Simulation summary

According to PBEsol, Ni substituting for Co in Co3CuS8 in R-3 (1 in 6) (remark: doubtful) has a net spin moment of the cell of 0.418 μB. According to r2SCAN, the (11-20) surface of HfZrN in P3m1 (4.8 Å film) has a mean distance to the nearest neighbour of 2.110 Å, a distance between the film's outermost nuclei of 3.206 Å and a shortest distance between two atoms of 2.042 Å. According to r2SCAN, Nb substituting for W in HfWTi2O8 in P-4m2 (1 in 4) has a lattice constant a of 3.918 Å, a lattice constant c of 9.477 Å, a mean distance from the doped site to its 6 nearest neighbours of 1.997 Å and a change in volume per atom of 2.092 %. According to LDA, the (110) surface of CuSnSb2 in I-42d (6.5 Å film) (remark: doubtful: it includes the strain energy of another functional's geometry) has a surface energy of 0.68 J/m². At the r2SCAN level, a neutral Rh monovacancy (site 3 of 4) in Ti2Rh9Zn in P4/mmm (48-atom cell, from the pure elements) shows a formation energy of 2.29 eV. At the vdW-DF2 level, a neutral Y vacancy (site 3 of 3) in Y8S7 in I4/mmm (30-atom cell) shows a computed gap between filled and empty levels of 0.000 eV. According to r2SCAN, the (0 1 0) face of Co4PdNi3 in C2/m (3.8 Å film) has a mean distance to the nearest neighbour of 2.341 Å, a distance between the film's outermost nuclei of 2.720 Å and a shortest distance between two atoms of 2.222 Å. At the HSE06 level, HfIrSb in P-42m shows a volume of 21.2 Å³ per atom. At the r2SCAN level, wolframite nickel tungstate (remark: not the ground state) shows a volume of 10.6 Å³ per atom. Experimentally, it has a volume of 10.65 Å³/atom (diffraction). At the r2SCAN level, the (1 1 0) face of MgW4Ir5 in P4/mmm (5.9 Å film) shows a mean distance to the nearest neighbour of 2.644 Å, a distance between the film's outermost nuclei of 4.655 Å and a shortest distance between two atoms of 2.527 Å. According to PET-MAD-S 1.6 (machine-learned potential), In3Al2N3P2 in Cm has an elastic Debye temperature of 428.4 K. According to r2SCAN+SOC, a neutral Al vacancy in Zr3Rh2AuAl3 in P-62m (27-atom cell) has a density of states within about 0.4 eV of the Fermi level of 0.429 states/eV per atom. According to r2SCAN, the (1 1 0) face of Rh4Co in I4/m (8.3 Å film) has a density of states within about 0.2 eV of the Fermi level of 1.387 states/eV per atom, a spin polarisation near the Fermi level of -12.17 % and a largest spin moment on one atom of 2.296 μB. According to PBEsol+D3(BJ), GeS2O8 in C2/m has a computed widest gap near the Fermi level of 3.765 eV and a computed gap between filled and empty levels of 3.765 eV. According to r2SCAN, substitutional Ti on the In site in ordered In0.25Al0.75P in R3m (1 in 4) has a net spin moment of the cell of 1 μB and a largest spin moment on one atom of 0.741 μB. At the r2SCAN level, the (11-20) face of Zr2Mo2C3 in R3m (6.3 Å film) shows a density of states within about 0.2 eV of the Fermi level of 0.621 states/eV per atom. At the r2SCAN+D3(BJ) level, As2SSe2 in C2/m shows a computed widest gap near the Fermi level of 0.785 eV and a computed gap between filled and empty levels of 0.785 eV. In experiments on As2SSe2 (amorphous), the optical gap is 1.94 eV. At the r2SCAN+rVV10 level, BaV2CoO8 in P-3 shows a formation energy of -2.31 eV per atom. According to OFR2, Zr10AlSnSb4 in I422 has a density of states within about 0.4 eV of the Fermi level of 0.737 states/eV per atom. According to HSE06, a neutral Na-on-Bi antisite defect (11-fold site) in ordered Cs0.5Na2.5Bi in P3m1 (32-atom cell) has a net spin moment of the cell of 0.000 μB and a largest spin moment on one atom of 0.001 μB. According to LDA, substitutional S on the F site in barium hexafluororhodate(IV) in R-3m (1 in 18) (remark: doubtful: it includes the strain energy of another functional's geometry) has a substitution energy of 3.79 eV. According to r2SCAN, Mg2Rh in C2/m has a volume of 16.8 Å³ per atom. According to r2SCAN, substitutional Ta on the Zr site (next to 3 S and 3 Se) in a sheet of Zr2TiS3Se3 (1 in 6) has a net spin moment of the cell of 1 μB and a largest spin moment on one atom of 0.220 μB. According to HSE06, the (11-20) face of AlB3N4 in R3m (5.4 Å film) has a computed smallest direct gap of 4.461 eV.